Calculated properties

When AlBN2 (space group P3m1) is calculated with GW (G₀W₀@PBEsol), the theoretical band-gap energy is 5.6 eV.
When SnSSe (space group Cc) (-1.6% uniaxial strain along [010]) is calculated with GGA-PBEsol, the hole effective mass mh* harmonically averaged over directions is 0.414 mₑ, the strain-induced change in total energy is 0.235 meV/atom and the σ_uniaxial (tensile > 0) is -0.135 GPa.
When tetragonal CHf2N4Zr3 (space group I4mm, #107) (+2% uniaxial deformation along [110]) is calculated with GGA-PBE, the cell volume per atom is 12 Å^3/atom.
When Sb4S3Se3 (space group Pm) is calculated with PET-MAD-S 1.6+D3(BJ) (machine-learned potential), the cell volume per atom is 26 Å^3/atom.
We ran GGA-PBEsol on wurtzite BeSe (space group P6_3mc, #186) and found that its speed of sound (shear waves, polycrystal) is 3.500 km/s and its θD^el is 449.3 K.
When a sheet of TaWS2Te2 is calculated with r²SCAN (remark: doubtful), the WF is 5.6 eV.
We ran DFT-LDA on orthorhombic Al2As5B2Ga (space group Imm2, #44) (-3% uniaxial deformation along [100]) and found that its strain-induced change in total energy is 8.711 meV/atom and its σ_uniaxial (tensile > 0) is -5.184 GPa.
When cubic O6Pb2SnTi (space group Fm-3m, #225) (P = 3 GPa) is calculated with GGA-PBEsol, the Hill shear modulus is 71.91 GPa, the Young's modulus (Voigt–Reuss–Hill average) is 191.5 GPa, the elastic constant C11 is 320.7 GPa, the elastic constant C12 is 124.0 GPa and the elastic constant C44 is 58.20 GPa.
We ran GGA-PBEsol on rhombohedral GeSb2Te4 (space group R-3m, #166) (+1% uniaxial deformation along [1-100]) and found that its cell volume per atom is 29 Å^3/atom.
When trigonal HfO2 (space group P3_121, #152) is calculated with GLLB-SC, the theoretical minimum direct band gap is 9.004 eV. Measurements on HfO2 (phase not stated) find a smallest direct gap of 5.9 eV.
We ran GGA-PBEsol on rhombohedral Al2GaInSe6 (space group R3, #146) and found that its cell volume per atom is 22 Å^3/atom.
When orthorhombic CuGaO2 (space group Cmc2_1, #36) (+4.5% isotropic strain within the (010) plane) is calculated with LDA+U, the DOS near EF (about ±0.2 eV) is 0.300 states/eV per atom.
We ran PBE+U on orthorhombic BaGd4O8Sr (space group Pmc2_1, #26) and found that its E_form is -3.6 eV/atom.
We ran PBEsol+D3(BJ) on LaB6 (space group Pm-3m) (+0.75% uniaxial strain along [001]) and found that its cell volume per atom is 10 Å^3/atom. Experiment gives unstrained LaB6 (Pm-3m) a volume of 10.26 Å³/atom (diffraction).
We ran GGA-PBE on a freestanding sheet of S2Ta (in-plane εxx = εyy = +4%) and found that its lowest zone-center optical phonon frequency (negative if imaginary) is 188.2 1/cm.
When hexagonal ordered Si0.5Sn0.5 (space group P6_3/mmc, #194) is calculated with DFT-LDA, the bulk modulus is 72 GPa.